Computed values

GGA-PBEsol gives CaPtO2 [R-3m, no. 166] a density of 7.461 g/cm³, a mean distance to the nearest neighbour of 1.991 Å, a lattice constant a of 3.314 Å, a lattice constant c of 18.75 Å and a mean distance from the Ca site to its 6 nearest neighbours of 2.274 Å. rev-vdW-DF2 predicts that Sr3SnI8 [P3m1] has a density of 4.391 g/cm³, a mean distance to the nearest neighbour of 3.263 Å, a lattice constant a of 4.680 Å, a lattice constant c of 27.85 Å and a mean distance from the Sr site to its 6 nearest neighbours of 3.273 Å. GGA-PBEsol gives lutetium niobate [P-4m2, no. 115] a density of 8.304 g/cm³, a mean distance to the nearest neighbour of 2.065 Å, a lattice constant a of 3.536 Å, a lattice constant c of 5.306 Å and a mean distance from the Lu site to its 4 nearest neighbours of 2.131 Å. GGA-PBE predicts that Hf3Si3N8 [P-6] has a density of 6.323 g/cm³, a mean distance to the nearest neighbour of 1.838 Å, a lattice constant a of 8.371 Å, a lattice constant c of 3.167 Å and a mean distance from the Hf site to its 4 nearest neighbours of 2.030 Å. GGA-PBE gives hcp Sc [P63/mmc] a density of 3.038 g/cm³, a mean distance to the nearest neighbour of 3.212 Å, a lattice constant a of 3.317 Å, a lattice constant c of 5.158 Å and a mean distance from the Sc site to its 12 nearest neighbours of 3.264 Å. As measured, Sc (P63/mmc) has a density of 2992 kg/m³ (hexagonal) and a = 3.308, c = 5.267 Å (close-packed hexagonal). r2SCAN+D3(BJ) gives alpha-SnO [P4/nmm] a density of 6.492 g/cm³, a mean distance to the nearest neighbour of 2.221 Å, a lattice constant a of 3.801 Å, a lattice constant c of 4.770 Å and a mean distance from the Sn site to its 4 nearest neighbours of 2.221 Å. In the lab, it shows a density of 6.45 g/cm³ (tP4) and a = 3.8, c = 4.84 Å. GGA-PBEsol gives Li2Pt [P6/mmm] a density of 8.818 g/cm³, a mean distance to the nearest neighbour of 2.477 Å, a lattice constant a of 4.143 Å, a lattice constant c of 2.647 Å and a mean distance from the Pt site to its 14 nearest neighbours of 2.721 Å. Experiment gives it a = 4.189, c = 2.663 Å (powder X-ray diffraction). GGA-PBEsol predicts that Sn2Ag3Co3 [R-3m, no. 166] has a density of 9.996 g/cm³, a mean distance to the nearest neighbour of 2.584 Å, a lattice constant a of 4.351 Å, a lattice constant c of 22.43 Å and a mean distance from the Ag site to its 14 nearest neighbours of 2.966 Å. r²SCAN predicts that MoZrO5 [I4mm, no. 107] has a density of 3.264 g/cm³, a mean distance to the nearest neighbour of 1.862 Å, a lattice constant a of 5.295 Å, a lattice constant c of 9.696 Å and a mean distance from the Zr site to its 5 nearest neighbours of 2.028 Å. GGA-PBE gives YCd2Ge2 [P-3m1] a density of 6.430 g/cm³, a mean distance to the nearest neighbour of 2.785 Å, a lattice constant a of 4.443 Å, a lattice constant c of 6.934 Å and a mean distance from the Cd site to its 4 nearest neighbours of 2.775 Å. GGA-PBEsol gives AgCuAl [P3m1] a density of 7.552 g/cm³, a mean distance to the nearest neighbour of 2.598 Å, a lattice constant a of 2.808 Å, a lattice constant c of 6.387 Å and a mean distance from the Ag site to its 12 nearest neighbours of 2.778 Å. GGA-PBE gives NiCoK2O4 [P-3m1, no. 164] a density of 4.613 g/cm³, a mean distance to the nearest neighbour of 2.156 Å, a lattice constant a of 3.047 Å, a lattice constant c of 11.63 Å and a mean distance from the K site to its 6 nearest neighbours of 2.636 Å.